Simulation summary

MEAM (force field) gives V7Ni [Im-3m] a volume of 13.2 Å³/atom.

r2SCAN meta-GGA gives Ba2Nb5O9 [P4/mmm] (+2.25% biaxial strain in the (100) plane) a volume of 13.8 Å³/atom. Experimentally, unstrained Ba2Nb5O9 (P4/mmm) has a volume of 13.29 Å³/atom (diffraction).

PET-OMAD-S (machine-learned potential) predicts that Ge2SnC2 [C2/m] (remark: doubtful: it relaxed to a cell whose proportions differ from the given one's by over 8%) has a volume of 14.8 Å³/atom.

SevenNet-0 (machine-learned potential) gives NbNiSi [Imma] a volume of 13.3 Å³/atom.

SevenNet-0 (machine-learned potential) predicts that Pd6AuCu2Sn3 [Pmmm] ((010)-plane biaxial strain: -2.25%) has a volume of 16.1 Å³/atom.

GGA-PBEsol gives Hg2Zn3SSe4 [R3m] a volume of 24.2 Å³/atom.

GGA-PBEsol predicts that RbAu2PSe4 [I222] ((001)-plane biaxial strain: +1.5%) has a volume of 28.4 Å³/atom.

GFN1-xTB (tight binding) predicts that Ge7Si2C [R3m] (3 GPa) has a volume of 20.6 Å³/atom.

DFT-LDA gives MnPd5Si [P4/mmm] a volume of 14.2 Å³/atom.

GGA-PBEsol predicts that Nb3Ru4Pt [I4/mmm] has a volume of 15.2 Å³/atom.

GGA-PBEsol predicts that La3AsOS2 [C2/m] has a volume of 24.3 Å³/atom.

rVV10 predicts that C4H4I2ZnN2 [Imma] (at 6 GPa) has a volume of 12.5 Å³/atom.